First-principles data

K$_{2}$NaGaP$_{2}$ (Ibam, No. 72) was studied in r²SCAN, where its average volume per atom equals 25.4 A^3/atom. Measurements on K2NaGaP2 (Ibam) find a volume of 25.56 Å³/atom (diffraction).

Within r²SCAN, CdIn2Se4 (I-42m) is found to have a ρ of 5.35 g/cm3, an energy relative to competing phases of -24 meV per atom and an atomisation energy per atom of 3.02 eV/atom. In the lab, CdIn2Se4 (P-42m) shows a density of 5.54 g/cm³ (direct experimental density, not x-ray).

CaCu2Zn3 (P6/mmm) was studied in r²SCAN, where its average volume per atom equals 16.1 A^3/atom.

Within r2SCAN+rVV10, the (01$\bar{1}$2) surface plane of InF$_{3}$ (R$\bar{3}$c, No. 167) is found to have an ionization potential (IP) of 9.56 eV.

SrInBi (Pnma, No. 62) was studied in HSE06 with spin-orbit coupling, where its spin–orbit lowering of the HSE06 gap E$_{g}$ equals 0.00 eV.

Within r2SCAN+rVV10, Ca$_{3}$Hg$_{2}$Se$_{5}$ (I$\bar{4}$m2, No. 119) is found to have an average volume per atom of 32.4 A^3/atom.

Within r²SCAN, Sc$_{6}$As$_{5}$S (C2/m, No. 12) is found to have a net magnetization of 0.00 μB/atom.

A neutral Fe vacancy in Fe2IrSi (F-43m) was studied in r²SCAN, where its vacancy-induced Δμ$_{tot}$ equals -1.69 μB.

The (11$\bar{2}$8) surface plane of YZnGe (P6$_{3}$/mmc, No. 194) was studied in r²SCAN, where its surface energy γ equals 1.30 J/m2.

FeSb2 (Pnnm) was studied in r²SCAN, where its maximum on-site magnetic moment equals 2.16 μB, its μ_0M_s equals 0.08 T, its unsigned degree of spin polarisation at E$_{F}$ equals 21 % and its lowest energy among non-FM spin configurations, referenced to FM equals -17 meV per magnetic atom.

Within r2SCAN+rVV10, ThAl$_{2}$ (P6$_{3}$/mmc, No. 194) is found to have an average volume per atom of 21.4 A^3/atom. When ThAl2 (P6/mmm) is measured, the volume is 23.13 Å³/atom (diffraction).

Within DD-r2SCANH with spin-orbit coupling, scheelite-type BaWO$_{4}$ is found to have a calculated band gap E$_{g}$ of 7.87 eV.

In$_{11}$Sb$_{3}$O$_{24}$ (P1, No. 1) was studied in HSE, where its calculated band gap E$_{g}$ equals 2.65 eV.

The (114) surface of Ti4NiAl11 (P4mm) was studied in r²SCAN, where its surface energy γ equals 1.49 J/m2.

Within HSE, Cu$_{2}$MgGeSe$_{4}$ (Pmn2$_{1}$, No. 31) is found to have an average volume per atom of 22.9 A^3/atom.

Within r²SCAN, MnCo$_{5}$Al$_{4}$ (R$\bar{3}$m, No. 166) is found to have a formation enthalpy of -0.46 eV/atom.

In2Te2S (Imm2) was studied in r²SCAN, where its ρ equals 5.04 g/cm3, its energy relative to competing phases equals 38 meV per atom and its atomisation energy per atom equals 2.98 eV/atom.

Pd$_{2}$Cu$_{2}$H (P4/mmm, No. 123) was studied in r2SCAN+rVV10, where its ρ equals 10.27 g/cm3, its energy relative to competing phases equals 17 meV per atom, its atomisation energy per atom equals 3.99 eV/atom and its Fermi-level density of states equals 0.26 per eV per atom.

Within r²SCAN, PdCu$_{3}$Au$_{4}$ (P4/mmm, No. 123) is found to have a bulk modulus K of 161 GPa.

Ag$_{2}$CrF$_{8}$ (P2$_{1}$/c, No. 14) was studied in HSE, where its calculated band gap E$_{g}$ equals 2.61 eV.

MgHg$_{4}$Te$_{5}$ (I$\bar{4}$, No. 82) was studied in r2SCAN+rVV10, where its ρ equals 7.06 g/cm3, its energy relative to competing phases equals 10 meV per atom and its atomisation energy per atom equals 2.04 eV/atom.

Within r2SCAN+rVV10, Mg4Te3Se (P-4m2) is found to have a formation enthalpy of -1.12 eV/atom.

Fe$_{5}$AlSi$_{4}$ (R$\bar{3}$m, No. 166) was studied in r²SCAN, where its shear modulus G equals 164 GPa and its elastic modulus equals 408 GPa.

Zr$_{5}$C$_{3}$As$_{2}$ (R$\bar{3}$m, No. 166) was studied in GGA-PBEsol, where its net magnetization equals 0.00 μB/atom.